DFT results

1. GaAl2BAs4 (P-42m), +2.4% biaxial strain in the (001) plane: PBEsol calculated E_g 0.27 eV
2. H4FePtO4 (P2/m): r2SCAN+rVV10 calculated E_g 0.00 eV
3. beta-Si3N4 (P6_3/m), +2.25% shear strain between [0001] and [11-20]: HSE06@PBE calculated E_g 5.72 eV; vs expt.: unstrained Si3N4 (amorphous): band gap 5.0 eV (stoichiometric)
4. ZrNb5 (P2/m): PBEsol calculated E_g 0.00 eV
5. ordered Ge0.25Si0.75 (P3m1), -3% biaxial strain in the (0001) plane: GFN1-xTB (tight binding) calculated E_g 0.21 eV
6. HfSi5Ge6 (P3m1): PBE (remark: doubtful: the gap is so narrow that the bands may be crossed or inverted) calculated E_g 0.11 eV
7. SnZrO4 (Cmmm): HSE06 calculated E_g 3.85 eV
8. ordered Sn0.75Ge0.25O (Cm): HSE06@PBE calculated E_g 2.26 eV
9. TaAlO4 (Cmc2_1), +3% uniaxial strain along [001], other dimensions held: PBEsol0 calculated E_g 5.79 eV
10. Ge2Sb2Se2Te3 (Cm): HSE06@PBE (remark: doubtful) calculated E_g 0.48 eV
11. TiSiC2 (P3m1), P3m1 order with 25% unlike pairs: HSE06 calculated E_g 1.66 eV
12. Si3Sb4 (P6_3): LAK calculated E_g 0.00 eV
13. ordered Mg0.5Zn0.5O (R-3m), -4.5% biaxial strain in the (0001) plane, other dimensions held: PBEsol calculated E_g 3.09 eV; vs expt.: Mg0.5Zn0.5O (alloy): band gap 4.5 eV (film, metastable solid solution)
14. ordered Ge0.25Si0.75O2 (Pmmm), -1.5% uniaxial strain along [001]: PBE0@PBE calculated E_g 6.90 eV
15. ordered Ga1.5Al0.5O3 (R3): LDA calculated E_g 3.20 eV; vs expt.: Ga1.5Al0.5O3 (alloy, monoclinic beta, C2/m): band gap 5.15 eV (film, XPS energy loss onset)
16. Si2GeN4 (P2_1/m): PBEsol calculated E_g 3.82 eV